[rev-vdW-DF2] Ba2HgO3 in R-3m, no. 166: theoretical E_gap = 2.28 eV
[r2SCAN] ScZrRu2 in P4/mmm, no. 123: volume per atom = 16.8 Å³/atom
[r2SCAN] Mg4Zn3O7 in I4/mmm: E_f = -2.40 eV per atom
[HSE06] ordered Cd0.25Hg0.5Zn0.25Te in Amm2, no. 38: volume per atom = 33.7 Å³/atom
[rVV10] SnCdTe2 in P3m1, +1.5% biaxial strain in the (0001) plane: lowest optical phonon frequency at Γ (imaginary shown as negative) = 13.21 cm-1
[r2SCAN] HfPt in P4/nmm, no. 129: near-Fermi-level density of states (DOS, window half-width ≈ 0.4 eV) = 0.714 states/eV per atom
[GFN1-xTB (tight binding)] nickel monosilicide (NiSi) in P63/mmc, no. 194: volume per atom = 16.5 Å³/atom; vs expt.: NiSi (Pnma): volume = 12.15 Å³/atom (diffraction)
[HSE06] ordered CsGaBr0.5Cl2.5 in P1, no. 1 (remark: doubtful: it includes the strain energy of another functional's geometry): energy of mixing ΔE_mix (reference states: CsGaCl3 and CsGaBr3, both in space group P-1) = 2.815 meV/atom
[r2SCAN+D3(BJ)] TiSTe in P-6m2, no. 187, under 3 GPa pressure: near-Fermi-level density of states (DOS, window half-width ≈ 0.2 eV) = 0.674 states/eV per atom, electron spin polarization in an energy window around EF = 26.65 %, highest spin moment of any atom = 0.138 μ_B
[PET-OMAD-S (machine-learned potential)] ordered In0.75Al0.25As in P3m1, no. 156: lowest optical phonon frequency at Γ (imaginary shown as negative) = 34.75 cm-1
[PET-OMat-S (machine-learned potential)] ordered Mg0.5Zn0.5O in P-3m1, no. 164, [0001] axis strained uniaxially by +1%: volume per atom = 10.0 Å³/atom
[r2SCAN] ordered Zn1.5Cd0.5OS in C2, no. 5: lattice constant a = 11.13 Å, unit-cell parameter b = 5.051 Å, cell length c = 5.134 Å, mass density = 5.145 g/cm3, average nearest-neighbor distance ⟨dNN⟩ = 2.095 Å, β (conventional cell) = 115.2 °
[HSEsol] MgSiPAs in I212121, no. 24: theoretical E_gap = 1.81 eV
[r2SCAN] Ru2PdAl3 in Cmmm: theoretical E_gap = 0.00 eV
[SevenNet-l3i5 (machine-learned potential)] Sr3CaAu4As4 in C2/m: E_f = -0.92 eV per atom
[r2SCAN] SrPdPt2O6 in Cmmm, no. 65, (100) biaxial strain, ε = +1.5%: longest Pd–X distance (X = first-shell neighbor) = 2.037 Å, lattice strain Δd/d0 of the (100) planes = -1.128 %
[EAM (force field)] Pd5Au2Cu in I4/mmm, no. 139: lowest optical phonon frequency at Γ (imaginary shown as negative) = 59.45 cm-1
[MS-B86bl] InBN2 in P-4m2, no. 115, under 4.5 GPa pressure: volume per atom = 9.9 Å³/atom
[HSE06] KSr2InBr6 in R3, no. 146: E_f = -1.95 eV per atom
[HSE06] Ir2ZnGa in I4/mmm, no. 139: theoretical E_gap = 0.00 eV
[PBEsol] GaAl5PAs5 in P3m1, no. 156 (remark: without LO-TO splitting): ω_max(Γ) = 433 cm-1
[r2SCAN] CuAgIn2Se2Te2 in P1, no. 1: E_f = -0.45 eV per atom
[rVV10] Ga2Se2S in Cm, no. 8, -4.5% equibiaxial strain in (100), other strain components zero (remark: without LO-TO splitting): ω_max(Γ) = 342 cm-1
[PBEsol+U] silver zinc phosphate (AgZnPO4) in I-4, no. 82 (remark: doubtful): hole effective mass (harmonic mean over directions) = 4.196 m_0